First-principles data

Ni8GeSi7 in Cm, biaxial ε_∥ = -0.8%, (001) plane / r2SCAN / mean atomic volume 12.0 Å³/atom
CsCuCl3 in P63/mmc, at 1 GPa / PBEsol (remark: doubtful) / mean atomic volume 24.2 Å³/atom; vs observed: CsCuCl3 (P6122) at ambient pressure: volume 26.94 Å³/atom (diffraction)
Sc2In3Al2N7 in R3m, +1% uniaxial strain along [0001] / PBEsol / mean atomic volume 11.0 Å³/atom
A7 antimony, biaxial ε_∥ = -2.25%, (10-10) plane / LDA (remark: doubtful: the k-mesh, or the interpolation on it, may be too coarse) / average DOS within approximately ±0.2 eV of the Fermi level 0.102 states/eV per atom
calcium chloride, isolated sheet, +3% in-plane uniaxial strain perpendicular to the shortest lattice vector / PBEsol (remark: doubtful) / harmonic mean of the directional hole effective masses 3.186 m_e
HfW in P4/mmm / PBE / average DOS within approximately ±0.2 eV of the Fermi level 1.018 states/eV per atom / average Fermi velocity 4.769 10⁵ m/s
perovskite-type Mn4C in Pm-3m, same cell size and shape as Mn4N / PBE (remark: doubtful) / avg. NN distance r_NN 2.025 Å / average of the 6 shortest interatomic distances from the C site 1.870 Å
Hg5Se2Te3 in Cm / r2SCAN / formation energy from the elements -0.21 eV/atom